formula & symmetry & system & theory & remark & result & measured \\
\hline
TbAl4 & Imma, #74 & - & DFT (r2SCAN) & - & E_form -0.37 eV/atom & - \\
In4Ga2ScAlN8 & C2, #5 & - & DFT (PBE) & - & cell volume per atom 14.0 Å3/atom & - \\
In3PAsSb & Imm2 & (100) surface, 4.3 Å film & DFT-LDA & - & specific surface energy 0.53 J/m^2 & - \\
CuPt-ordered Ga2PAs & R3m, #160 & (11-20) surface plane, film thickness 6.0 Å & PET-OMAD-S (machine-learned potential) & - & specific surface energy 0.77 J/m^2 & - \\
TiNbCo4 & F-43m, #216 & neutral Ti vacancy, pure-element reservoirs, 24-atom supercell & PET-OMat-S (machine-learned potential) & - & energy of formation 2.82 eV & - \\
CuCrHfSe4 & P2/m, #10 & neutral interstitial Se, 28-site supercell & DFT (PBE) & doubtful: the moment doesn't fit the electron count, so bands are partly filled on this k-mesh & net μ_spin per cell 11.82 Bohr magnetons; maximum site-projected spin moment 3.198 Bohr magnetons & - \\
WMo3O12 & Amm2 & - & DFT (PBE) & doubtful: the gap is so narrow that the bands may be crossed or inverted & theoretical energy gap 0.03 eV & - \\
ScYO3 & Cm, #8 & - & MACE-MPA-0 (machine-learned potential) & - & cell volume per atom 13.9 Å3/atom & - \\
B2 NiAl & Pm-3m & (110) surface, 8.1 Å film & optB86b-vdW & - & E_vac − E_F 4.91 eV & work function 4.81 eV (CsCl structure (B2), (110) face, photoemission low-energy cutoff) \\
WSSe & - & 2D sheet & DFT (PBEsol) & doubtful & VBM depth below vacuum 5.63 eV & - \\
NbWC & P3m1, #156 & - & DFT (PBEsol) & - & cell volume per atom 13.0 Å3/atom & - \\
HfO2 & P42/nmc & (100) surface, 3.6 Å film & DFT-LDA & doubtful: it includes the strain energy of another functional's geometry & specific surface energy 1.23 J/m^2 & - \\
MgHg4Te5 & I-4m2, #119 & (100) surface plane, film thickness 9.2 Å & DFT (PBE) & - & CBM depth below vacuum 3.94 eV & - \\
AlB2P2As & Imm2 & - & PET-OMat-S+D3(BJ) (machine-learned potential) & - & compression modulus 118 GPa & - \\
Sn3C2Ge & P63mc, #186 & substitutional Ga impurity at the Sn site (next to 4 C), Ga doping level: 5.56% & DFT-LDA & - & density of states within about 0.4 eV of the Fermi energy 0.140 states/eV per atom & - \\
TiZrS2Se2 & P-3m1 & neutral O interstitial, 24-atom cell, from the pure elements & r2SCAN+rVV10 & - & energy of formation 1.20 eV & - \\
TiPtSe3Te & - & I substituting for Te in a sheet, 1 in 6 & DFT (r2SCAN) & doubtful & E_vac − E_F 4.87 eV & - \\
Li2CrO3 & C2/c & (001) surface, 9.3 Å film & DFT (PBE) & - & VBM depth below vacuum 3.93 eV & - \\
AgSe & F-43m, #216 & (110) surface plane, film thickness 14.8 Å & revPBE+D3(BJ) & doubtful: it includes the strain energy of another functional's geometry & specific surface energy 0.58 J/m^2 & - \\
WMoTeS3 & - & sheet & rSCAN & doubtful & VBM depth below vacuum 5.92 eV & - \\
scheelite-type CaSeO4 & - & substitutional H impurity at the O site, 1/16 substitution & r2SCAN+D3(BJ) & doubtful: it includes the strain energy of another functional's geometry & energy of substitution 3.48 eV & - \\
Ga2TeSe & R3m, #160 & 2D sheet, 1 layer thick & PBEsol+D3 & - & E_form -0.35 eV/atom & - \\
CdHgSSe & R3m, #160 & (11-20) surface plane, film thickness 6.3 Å & DFT-LDA & - & CBM depth below vacuum 4.62 eV & - \\
alpha-Ga2O3 & - & (0001) surface plane, film thickness 4.5 Å & DFT (PBEsol) & - & CBM depth below vacuum 3.81 eV & Ga2O3 (C2/m): electron affinity 4 eV \\
Al2In4P2As3Sb & P1, #1 & - & DFT (r2SCAN) & - & direction-averaged hole mass m_h (harmonic mean) 0.186 m0; alloy formation enthalpy from the Cm parent compounds Al6P2As3Sb and In6P2As3Sb -3.579 meV/atom & - \\
NaInH2O2 & C2, #5 & - & DFT (PBE) & - & cell volume per atom 12.7 Å3/atom & - \\
NbAsP & C2/m, #12 & neutral antisite As on the Nb sublattice, 36-site supercell & DFT (PBE) & - & density of states within about 0.4 eV of the Fermi energy 0.247 states/eV per atom & - \\
Fe3CoPt5Ni3 & P2/m, #10 & substitutional Al impurity at the Fe site (next to 2 Co, 4 Ni and 6 Pt), Al doping level: 8.33% & DFT (PBE) & - & lattice parameter along the a axis 5.312 Å; unit-cell edge length b 3.800 Å; lattice parameter c 8.269 Å; ⟨d_NN⟩ (dopant site, 12-fold coordination) 2.673 Å; relative change in volume per atom 0.024 % & - \\
α-Li2O & - & - & DFT (PBE) & - & theoretical largest energy gap near the Fermi level 4.975 eV; theoretical electronic gap between occupied and empty levels 4.975 eV & optical gap 6.6 eV (optical absorption) \\
PbCdSSe & R3m & (11-20) surface, 4.0 Å film & DFT (PBEsol) & - & VBM depth below vacuum 5.15 eV & - \\
TiNbC2 & R-3m, #166 & substitutional B impurity at the C site, B doping level: 25% & revPBE & - & density of states within about 0.4 eV of the Fermi energy 0.301 states/eV per atom & - \\
SnGe & R-3m & (0001) surface, 14.3 Å film, hydrogen-capped & DFT (PBEsol) & - & VBM depth below vacuum 4.58 eV & - \\